DFT results

compound, symmetry, case, expt., theory, theoretical electronic band gap [eV]
titanium ditelluride, Fd3̄m, -, "TiTe2 (P-3m1): band gap = 0 eV (metallic, no gap)", vdW-DF2, 0.00
Ga₅N₄As, Imm2, -, -, r2SCAN+SOC, 0.00
SrAl₂S₂Se₂, Cccm, on the lattice of SrGa2S2Se2, -, DFT-HSE06, 4.28
Sc₂ZnSnO₆, R3, "+2% uniaxial strain along [0001], other dimensions held", -, DD-r2SCANH, 5.74
ScGaZnO4, R3m, "+1.5% biaxial strain in the (0001) plane, other dimensions held", -, DFT-r2SCAN, 2.88
Ta₂PtPd, Cmmm, "+1.5% biaxial strain in the (001) plane, other dimensions held", -, LAK, 0.00
TiW₂O₈, P3̄m1, -, -, HISS, 4.71
cadmium orthogermanate, C2/m, on the lattice of Cd2HfO4, "unstrained Cd2GeO4 (Pnma): optical gap = 3.15 eV (taken as an indirect transition, at an unstated temperature, from photoelectrolysis spectra)", HISS+SOC, 2.30